Simulation summary

CsMg3ZnPAs2 (Pmm2), -1.5% biaxial strain in the (010) plane by DFT-LDA => effective mass of electrons 0.25 m_e
Ni (Fm-3m) by r²SCAN => θ_D from the mean sound velocity 510.9 K; vs lab value: Debye temperature = 456 K (calorimetric, low-temperature limit)
W4Cr9 (R-3m), -2.4% biaxial strain in the (0001) plane, other dimensions held by SG4 => DOS within ~0.4 eV of E_F 1.072 states/eV per atom
1T-VS2 (P-3m1) by SCAN+rVV10 => DOS within ~0.2 eV of E_F 0.723 states/eV per atom, average Fermi velocity 3.147 10⁵ m/s
CaCu3SiGe3O12 (R-3) by HSE => enthalpy of formation -1.69 eV/atom
Sc2Co4SnGe (P4/nmm) by r²SCAN => net magnetization 0.27 Bohr magnetons per atom
RbBrF (I4/mmm) by DFT-LDA => theoretical band gap 2.10 eV
sulfur (S) (C2/c), +1.5% biaxial strain in the (100) plane by TPSSh => theoretical min. direct gap 3.159 eV
MgZrNi4 (F-43m) by BEEF-vdW => Poisson's ratio (Voigt–Reuss–Hill average) 0.296, polycrystalline longitudinal elastic wave velocity v_l 5.764 km s⁻¹, polycrystalline shear wave velocity 3.101 km s⁻¹, θ_D from the mean sound velocity 431.0 K
monoclinic gallium(III) selenide, -0.5% uniaxial strain along [010] by SevenNet-0 (machine-learned potential) => strain energy 0.070 meV per atom, σ_uniaxial (tensile > 0) -0.174 GPa
P2-sodium cobalt oxide by r²SCAN => cell volume per atom 9.3 A^3/atom
HgMnSeTe (P-4m2) by LAK (remark: not the ground state) => net magnetization 1.25 Bohr magnetons per atom
MnFe3PdNi3 (Imm2) by OFR2 => net magnetization 1.69 Bohr magnetons per atom
Sr2Rh4NiP3 (P-4m2) by PBEsol+DMFT => maximum long-time d-shell magnetic moment in the paramagnetic phase 0.235 Bohr magnetons, largest unscreened (instantaneous) d-shell local moment 1.186 Bohr magnetons, ratio of the quasiparticle effective mass to the band mass 1.337
NpRh2Ge2 (I4/mmm), +1.5% biaxial strain in the (110) plane, other dimensions held by r²SCAN => net magnetization 0.87 Bohr magnetons per atom
ordered Hg0.25Zn0.75Se (I-42m) by HSE => effective mass of electrons 0.11 m_e
La6ZrNbBi10 (P-31m) by PET-OMAD-S (machine-learned potential) => lowest Γ-point phonon frequency excluding acoustic modes (imaginary reported as negative) 37.21 cm^-1
CoGa2O6 (Pnnm), spins alternating (001) planes by GGA-PBEsol => net magnetization 0.00 Bohr magnetons per atom
Sc3CP (Cmcm) by r2SCAN+SOC => DOS within ~0.2 eV of E_F 0.748 states/eV per atom
Zr3GeO8 (I-42m), +1.6% uniaxial strain along [001], other dimensions held by r²SCAN => strain energy 2.554 meV per atom, σ_uniaxial (tensile > 0) 5.073 GPa
La4Y2C3Se3 (C2/m) by r2SCAN+SOC => cell volume per atom 23.3 A^3/atom
BaSnZrTiO6 (P4mm), -1.5% biaxial strain in the (001) plane by r²SCAN => harmonic average of the effective mass of holes over crystal directions 0.732 m_e, strain energy 3.271 meV per atom, mean in-plane normal stress in the tension-positive convention -2.530 GPa
Nb2AuAl (I4/mmm) by r²SCAN => DOS within ~0.2 eV of E_F 0.686 states/eV per atom, average Fermi velocity 4.246 10⁵ m/s, Hill-averaged shear modulus G_H 44.97 GPa, VRH-averaged elastic modulus E 124.3 GPa, elastic stiffness coefficient c11 201.3 GPa, elastic stiffness coefficient c12 194.2 GPa
WNiP (P-62m), -2.4% uniaxial strain along [0001] by GGA-PBEsol => cell volume per atom 12.0 A^3/atom
CoNi (P4/nmm) by r²SCAN => DOS within ~0.2 eV of E_F 0.870 states/eV per atom, average Fermi velocity 3.584 10⁵ m/s, spin polarization near the Fermi level -71.28 %, maximum local spin moment 1.942 Bohr magnetons; vs lab value: CoNi (alloy, Fm-3m): ordered moment = 1.8 μB (for Co, neutron diffuse scattering)
Rh3Al4 (R-3m) by SevenNet-l3i5 (machine-learned potential) => Hill-averaged shear modulus G_H 41.99 GPa, VRH-averaged elastic modulus E 115.7 GPa, elastic stiffness coefficient c11 232.2 GPa, elastic stiffness coefficient c12 134.8 GPa, elastic stiffness coefficient c13 110.5 GPa, elastic stiffness coefficient c33 244.2 GPa
CsPbBr3 (P4/mbm), -2% uniaxial strain along [001] by DFT-LDA => harmonic average of the effective mass of holes over crystal directions 0.208 m_e; vs lab value: unstrained CsPbBr3 (Pnma): hole mass = 0.26 m_e (angle-resolved photoelectron spectroscopy)
MgScAlHfO6 (R3) by RPA@r2SCAN => enthalpy of formation -3.49 eV/atom
copper indium telluride (CuInTe2) (Pm) by HSE06+D3(BJ) => theoretical band gap 0.72 eV; vs lab value: CuInTe2 (I-42d): band gap = 1.06 eV
La4SnPTe2 (P2/m) by GGA-PBEsol => lowest Γ-point phonon frequency excluding acoustic modes (imaginary reported as negative) 61.84 cm^-1
ScAgSe2 (P-3m1), +1.5% biaxial strain in the (10-10) plane by PET-OMat-S (machine-learned potential) => strain energy 2.467 meV per atom, mean in-plane normal stress in the tension-positive convention 1.094 GPa
NaGaO2 (R-3m) by HSE => mass density 4.222 g cm⁻³, average nearest-neighbor distance 2.036 Å, length of lattice vector a 3.020 Å, c lattice constant 18.63 Å, mean distance between the sodium site and the 2 closest atoms 2.088 Å; vs lab value: NaGaO2 (β-NaFeO2 type, Pna21): density = 3.91 g/cm³